Simulation summary

Crystal & Symmetry & System & Method & Result & experimental value \\
\hline
Ni3S4 & Fd-3m & - & PET-OMAD-S (machine-learned potential) & shear modulus (Hill average) 50.10 GPa; Young's modulus (Hill average) 134.2 GPa; elastic constant C11 223.8 GPa; elastic constant C12 96.41 GPa; elastic constant C44 42.63 GPa & - \\
MgZnO$_{2}$ & R$\bar{3}$m & - & DFT-PBEsol & calculated band gap 2.55 eV & MgZnO2 (alloy, P63mc): band gap = 4.5 eV (film) \\
Ca$_{2}$PH & P3m1 & - & vdW-DF-cx & lowest optical phonon at the zone centre (negative if imaginary) 156.6 cm⁻¹ & - \\
PbSnSSe & Amm2 & uniaxially strained by +1.6% along [100] & DFT (LDA) & hole mass (harmonic mean over directions) 0.134 m_e & - \\